First-principles data

| compound | symmetry | case | method | remark | result | expt. |
|---|---|---|---|---|---|---|
| ordered Ga0.5Al1.5O3 | Cm, No. 8 | +1.5% isotropic strain within the (001) plane | GGA-PBEsol | - | lattice parameter a 12.13 angstrom; b-axis lattice constant 3.005 angstrom; c-axis lattice parameter 5.641 angstrom; mass per unit volume 4.104 g/cm^3; mean nearest-neighbour (NN) spacing 1.807 angstrom; minimum first-shell coordination distance d_min of O 1.764 angstrom | - |
| Al2TlCP | P4mm, No. 99 | - | rev-vdW-DF2 | - | lattice parameter a 3.823 angstrom; c-axis lattice parameter 6.803 angstrom; mass per unit volume 5.031 g/cm^3; mean nearest-neighbour (NN) spacing 2.244 angstrom | - |
| Ga4NPAs2 | I-4, No. 82 | - | GGA-PBEsol | - | lattice parameter a 5.330 angstrom; c-axis lattice parameter 10.47 angstrom; mass per unit volume 5.290 g/cm^3; mean nearest-neighbour (NN) spacing 2.152 angstrom; minimum first-shell coordination distance d_min of P 2.341 angstrom; longest center-to-vertex distance in the P coordination polyhedron 2.341 angstrom | - |
| As2Se3 | - | sheet, -1.6% uniaxial strain along a shortest lattice vector | GGA-PBEsol | - | lattice parameter a 4.084 angstrom; b-axis lattice constant 12.05 angstrom; mean nearest-neighbour (NN) spacing 2.396 angstrom; thickness d from the bottommost to the topmost atom 2.947 angstrom; minimum first-shell coordination distance d_min of As 2.378 angstrom; longest center-to-vertex distance in the As coordination polyhedron 2.467 angstrom | - |
| BaCrSb2 | I4/mmm | at 2 GPa | GGA-PBE | - | lattice parameter a 4.338 angstrom; c-axis lattice parameter 24.59 angstrom; mass per unit volume 6.215 g/cm^3; mean nearest-neighbour (NN) spacing 3.000 angstrom; minimum first-shell coordination distance d_min of Sb 2.724 angstrom; longest center-to-vertex distance in the Sb coordination polyhedron 3.067 angstrom | - |
| tetragonal Ru2Si3 | - | -0.75% isotropic strain within the (001) plane | GGA-PBEsol | - | lattice parameter a 5.508 angstrom; c-axis lattice parameter 8.904 angstrom; mass per unit volume 7.041 g/cm^3; mean nearest-neighbour (NN) spacing 2.313 angstrom; minimum first-shell coordination distance d_min of Si 2.290 angstrom; longest center-to-vertex distance in the Si coordination polyhedron 2.410 angstrom | unstrained Ru2Si3 (tetragonal, P-4c2): a = 5.52 Å, density 6.96 g/cm³ (300 K) |
| NiPtRu2Ge4 | Pm, No. 6 | - | GGA-PBE | - | lattice parameter a 5.703 angstrom; b-axis lattice constant 3.257 angstrom; c-axis lattice parameter 6.509 angstrom; mass per unit volume 10.25 g/cm^3; mean nearest-neighbour (NN) spacing 2.451 angstrom; conventional unit-cell parameter β 90.28 degrees | - |
| Fe2CsSe3 | Cmcm, No. 63 | - | GGA-PBE | not the ground state | lattice parameter a 10.01 angstrom; c-axis lattice parameter 5.463 angstrom; mass per unit volume 4.629 g/cm^3 | a = 9.834, b = 11.828, c = 5.673 Å (single crystal, single-crystal diffraction, on the paper's own axes) |